{"formula": "ZnCdMg2Se2S2", "sg": "No. 5", "xc": "DFT-PBEsol", "static ε_r": 8.4}
{"formula": "CsH2N", "sg": "No. 11", "xc": "AM05", "static ε_r": 12.8}
{"formula": "Li3PS4", "sg": "I-42m", "case": "on the lattice of Li3PSe4", "xc": "DFT (LDA)", "static ε_r": 11.9}
{"formula": "2H delafossite CuYO2", "case": "under +3.6% shear between [11-20] and [1-100]", "xc": "DFT-PBEsol", "static ε_r": 11.1}
{"formula": "ZnLiRbS2", "sg": "No. 15", "case": "+1.5% isotropic strain within the (100) plane", "xc": "DFT-PBEsol", "static ε_r": 9.8}
{"formula": "lutetium trifluoride (LuF3)", "sg": "No. 221", "case": "starting from the R-3c structure", "xc": "DFT (r2SCAN)", "static ε_r": 6.1, "measured": "LuF3 (Pnma): static permittivity = 9.093 (along a, 295 K, polarized infrared reflectance)"}
{"formula": "ordered Na0.5Li1.5O", "sg": "No. 115", "xc": "DFT-PBEsol", "static ε_r": 13.8}
{"formula": "Sn2Mg2P3Sb", "sg": "No. 5", "xc": "DFT-PBEsol", "remark": "doubtful", "static ε_r": 13.8}
{"formula": "AlAuS2", "sg": "No. 84", "xc": "DFT-PBEsol", "static ε_r": 6.2}
{"formula": "LiAgPb2I6", "sg": "R3", "case": "at 6 GPa", "xc": "DFT-PBEsol", "static ε_r": 14.7}
{"formula": "In2KCsO2", "sg": "No. 8", "xc": "DFT (r2SCAN)", "static ε_r": 10.6}
{"formula": "Cd2CaCs2S4", "sg": "No. 12", "case": "using the Cs2CaCd2Se4 cell parameters", "xc": "DFT-PBEsol", "static ε_r": 15.4}
{"formula": "lanthanum copper oxytelluride (LaCuOTe)", "sg": "No. 129", "case": "using the AcCuOTe cell parameters", "xc": "DFT (r2SCAN)", "static ε_r": 25.1}
{"formula": "BaYF5", "sg": "P4/mmm", "case": "-1.5% biaxial strain in the (001) plane", "xc": "r2SCAN+D3(BJ)", "static ε_r": 10.6}
{"formula": "LuCsO2", "sg": "No. 194", "xc": "DFT (r2SCAN)", "static ε_r": 16.8}
{"formula": "Zn3CdBe3Se7", "sg": "No. 160", "xc": "DFT-PBEsol", "remark": "doubtful", "static ε_r": 9.6}